DFT results

crystal, symmetry, case, expt., method, remark, result
TiMo3CN3, P3m1, -0.8% biaxial strain in the (0001) plane, -, PBEsol, -, DOS near EF (about ±0.2 eV) 0.296 states/eV per atom; strain energy 3.050 meV atom⁻¹; mean in-plane stress σ∥ (positive = tensile) -6.153 GPa
SbVS4, P-6m2, no spin, -, LDA, doubtful, DOS near EF (about ±0.4 eV) 0.617 states/eV per atom
hafnium zirconium selenide Hf4ZrSe10, P-3m1, -, -, LDA, doubtful: it includes the strain energy of another functional's geometry, E_f -1.33 eV atom⁻¹
barium monosilicide, Cmcm, -, volume = 30.97 Å³/atom (diffraction), PET-MAD-S 1.6 (machine-learned potential), -, mean atomic volume 31.4 Å^3/atom
hafnium molybdenum nitride HfMoN2, P-3m1, -, -, r2SCAN, doubtful: it includes the strain energy of another functional's geometry, E_f -1.00 eV atom⁻¹
lanthanum aluminum oxide LaAl3O6, P3m1, -, -, r2SCAN, doubtful: it includes the strain energy of another functional's geometry, E_f -2.93 eV atom⁻¹
TiNb2CN2, I4mm, +4.5% shear strain between [001] and [100], -, PBE, -, average nearest-neighbour interatomic distance 2.153 angstrom; shortest bond length from C to its first coordination sphere 2.073 angstrom; first-shell C bond distance (max.) 2.201 angstrom
Li4MoFe3P4, Amm2, -, -, PBE, -, calculated electronic band gap 0.00 eV
GdHgCd, P63/mmc, -, -, MACE-MPA-0 (machine-learned potential), -, incompressibility 56 GPa
TaTi3Si3Ge, Pm, -, -, PET-OMAD-S (machine-learned potential), without LO-TO splitting, highest optical phonon frequency at Γ 454 cm⁻¹
HfO2, P42/nmc, +1.5% biaxial strain in the (001) plane, -, PBEsol, -, relative change in the (001) interplanar spacing -0.568 %
In4Se3S, P3m1, -, -, rev-vdW-DF2, -, conduction-band effective mass 0.07 m_e
intermetallic Pt7Ag, Fm-3m, -, -, PBEsol, without LO-TO splitting, highest optical phonon frequency at Γ 218 cm⁻¹
iridium palladium nickel germanide IrPd2NiGe2, P-4m2, +2.4% uniaxial strain along [100], -, PBE, -, DOS near EF (about ±0.2 eV) 0.384 states/eV per atom; strain energy 2.437 meV atom⁻¹; uniaxial normal stress (compression negative) 2.417 GPa
hafnium zirconium titanium nitride HfZrTiN3, P3m1, -, -, PET-MAD-S 1.6 (machine-learned potential), -, single-crystal elastic constant C44 177.1 GPa; polycrystalline Poisson's ratio ν (Hill average) 0.238; polycrystalline P-wave velocity 6.760 km/s; S-wave velocity of the polycrystalline material 3.964 km/s; elastic-constant Debye temperature TD 585.9 K
silver hydrogen fluoride, R-3m, at 12 GPa, -, rSCAN, -, "calculated direct gap Eg,dir 2.347 eV"
bismuth antimonate, P-4m2, at 4 GPa, -, PBE+D3, doubtful, DOS near EF (about ±0.2 eV) 0.225 states/eV per atom
Ni6GeSi, P4/mmm, +2% biaxial strain in the (001) plane, -, PBEsol, -, relative change in the (001) interplanar spacing -2.148 %
Ge5SiC2, R3m, "+2% biaxial strain in the (0001) plane, other dimensions held", -, PBE, -, strain energy 8.637 meV atom⁻¹; mean in-plane stress σ∥ (positive = tensile) 3.849 GPa
cristobalite-type boron phosphate, I-4, -1% biaxial strain in the (001) plane, -, PBE+D3(BJ), -, calculated electronic band gap 7.34 eV
molybdenum disulphide, -, "isolated sheet, -1% biaxial strain in its plane", -, PBE, -, strain energy 3.030 meV atom⁻¹; mean in-plane stress (σxx + σyy)/2 (negative in compression) -1.450 N/m
SnSSe, Cc, -, "SnSSe (alloy, P-3m1): band gap = 1.59 eV (nanostructure, diffuse reflectance)", PBE+D3(BJ), -, calculated electronic band gap 1.13 eV
rock-salt MgSe, Fm-3m, -, -, WC, -, mean atomic volume 20.3 Å^3/atom
Li4TeSeO8, Amm2, -, -, MACE-MPA-0+D3(BJ) (machine-learned potential), -, mean atomic volume 11.4 Å^3/atom
TiReS2Se2, P-6m2, at 6 GPa, -, PBE+D3(BJ), -, lattice parameter along the a axis 3.247 angstrom; lattice parameter c 11.42 angstrom; density 7.267 g cm⁻³; average nearest-neighbour interatomic distance 2.441 angstrom; average Ti-site bond length (6 nearest neighbors) 2.497 angstrom
barium calcium titanium oxide BaCaTi2O6, P4mm, +1.5% biaxial strain in the (001) plane, -, HSEsol, -, "calculated direct gap Eg,dir 3.802 eV"
cesium molybdenum thallium fluoride Cs2MoTlF6, Fm-3m, -, -, PBE, -, magnetization M 0.30 μB/atom
lead palladium selenide PbPd3Se4, Pmmm, -, -, LDA, -, DOS near EF (about ±0.2 eV) 0.417 states/eV per atom
Tl3Br2I, P-6m2, "+1% uniaxial strain along [0001], other dimensions held", -, AM05, -, "calculated direct gap Eg,dir 1.773 eV"
SiGe, P63/mmc, -, -, LDA, -, mean magnitude of the group velocity on the Fermi surface 11.88 10⁵ m/s; relative energy vs. the P3m1 polymorph 328.7 meV atom⁻¹
lutetium gallium aluminum sulfide LuGa2AlS6, R3, -, -, rev-vdW-DF2, -, "calculated direct gap Eg,dir 1.303 eV"
gallium(III) phosphide, -, -, static permittivity = 11.1 (cubic), LDA, -, static k value 12.5